Within r²SCAN, Ca3La2Fe2Nb2As2N6S (I4/mmm) is found to have a bulk modulus of 98 GPa.
FeCuGe (Pbcm, #57) was studied in r²SCAN, where its bulk modulus equals 120 GPa.
Within r²SCAN, MnGeO4 (P42/m, #84) is found to have a bulk modulus of 254 GPa.
MnVWTe6 (P3m1, #156) was studied in r²SCAN, where its bulk modulus equals 23 GPa.
Fe3Ge (P63/mmc, #194) was studied in r²SCAN, where its bulk modulus equals 158 GPa.
LuVO3 (Pnma) was studied in r2SCAN+U, where its bulk modulus equals 204 GPa.
LiAc2AgAs2Te (R3m, #160) was studied in r2SCAN+rVV10, where its bulk modulus equals 54 GPa.
Within r2SCAN+rVV10, LiYMo3O8 (P3m1, #156) is found to have a bulk modulus of 188 GPa.
CrMnAlC (Pmma, #51) was studied in r²SCAN, where its bulk modulus equals 147 GPa.
Within r2SCAN+rVV10, BaIrO5 (P-1) is found to have a bulk modulus of 70 GPa.
O1-NiO2 (P-3m1) was studied in r2SCAN+rVV10, where its bulk modulus equals 85 GPa.
Within r2SCAN+U+rVV10, FeAl2O4 (I41/amd) is found to have a bulk modulus of 209 GPa. In experiments on FeAl2O4 (normal spinel, Fd-3m), the bulk modulus is 193.9 GPa (literature compression study).
BaFe2O3(OH)2·9H2O (P-1, #2) was studied in r2SCAN+U+rVV10, where its bulk modulus equals 26 GPa.
LaRhGa4Ge2 (P4/mmm, #123) was studied in r²SCAN, where its bulk modulus equals 94 GPa.
BaAgCuGeSe4 (I-4, #82) was studied in r2SCAN+rVV10, where its bulk modulus equals 50 GPa.
Within r²SCAN, Mn4CoNi3As4 (P-43m, #215) is found to have a bulk modulus of 123 GPa.